Calculated properties

K3Ta2AsSe11 in #9
functional: PBEsol
theoretical smallest direct gap: 1.17 eV

tetragonal TlSe, using the r2SCAN-rVV10 relaxed structure
functional: DD-r²SCANH
theoretical smallest direct gap: 1.22 eV
lab value: smallest direct gap = 1.05 eV (along c, polarised optical measurement)